We ran r²SCAN on B3N4Sc (space group #8) and found that its atomic volume is 8.6 Å3/atom.
When HfTaMoC3 (space group P-3m1) (at 20 GPa) is calculated with MACE-MPA-0 (machine-learned potential), the atomic volume is 10.8 Å3/atom.
We ran GGA-PBEsol on zincblende GaSb (space group #216) and found that its atomic volume is 29.4 Å3/atom.
When LaNbO4 (C2/c) is measured, the volume is 13.95 Å³/atom (diffraction). When LaNbO4 (space group #115) is calculated with GGA-PBEsol, the atomic volume is 12.3 Å3/atom.
We ran PET-OMat-S (machine-learned potential) on Mn2FeCo (space group Immm) (+1.6% biaxial strain in the (001) plane) and found that its atomic volume is 11.4 Å3/atom.
We ran GGA-PBE on In3AlGa2P3As3 (space group P31m) (P31m order with 33% unlike pairs) and found that its atomic volume is 25.0 Å3/atom.
When ordered Hg0.5Zn0.5Se (space group #156) is calculated with MACE-MPA-0+D3(BJ) (machine-learned potential), the atomic volume is 26.0 Å3/atom.
In experiments on CFeO3 (R-3c), the volume is 9.75 Å³/atom (diffraction). When calcite-type CFeO3 is calculated with GGA-PBEsol, the atomic volume is 9.4 Å3/atom.